Calculated properties

compound	symmetry	case	theory	result	measured
TiSiC2	P3m1, #156	-	PET-OMat-S (machine-learned potential)	lowest optical phonon frequency at Γ (imaginary shown as negative) 192.0 cm-1	-
TaMoC2	P-3m1, #164	-	SevenNet-l3i5 (machine-learned potential)	lowest optical phonon frequency at Γ (imaginary shown as negative) 76.86 cm-1	-
InB3As4	P-43m, #215	-	r2SCAN	lowest optical phonon frequency at Γ (imaginary shown as negative) 85.24 cm-1	-
β-H2CdO2	-	ε_biax = -1.6% in the (0001) plane	LDA	lowest optical phonon frequency at Γ (imaginary shown as negative) 254.4 cm-1	-
YSeH	P-6m2, #187	-	PBE	lowest optical phonon frequency at Γ (imaginary shown as negative) 179.4 cm-1; direction-averaged optical dielectric constant 8.783; polarization-averaged long-wavelength refractive index 2.964	-
AlTaO4	Pbcn, #60	ε_biax = +1.6% in the (010) plane	PBEsol	lowest optical phonon frequency at Γ (imaginary shown as negative) 78.95 cm-1	-
VTe2	P-3m1, #164	-	PET-OMat-S (machine-learned potential)	lowest optical phonon frequency at Γ (imaginary shown as negative) 100.2 cm-1	-
cristobalite-type BPO4	I-4, #82	+1.6% equibiaxial strain in (001), other strain components zero	PBEsol	lowest optical phonon frequency at Γ (imaginary shown as negative) 211.4 cm-1; direction-averaged optical dielectric constant 2.594; polarization-averaged long-wavelength refractive index 1.611; optical birefringence (extraordinary minus ordinary) 0.003	unstrained BPO4 (I-4): size of the birefringence 0.0056 (at 589 nm); unstrained BPO4 (high-cristobalite type, I-4): refractive index 1.597 (at 589 nm, mean index); unstrained BPO4 (tetragonal I-4): electronic permittivity 2.7 (single crystal, in the basal plane, 300 K, FTIR reflectivity)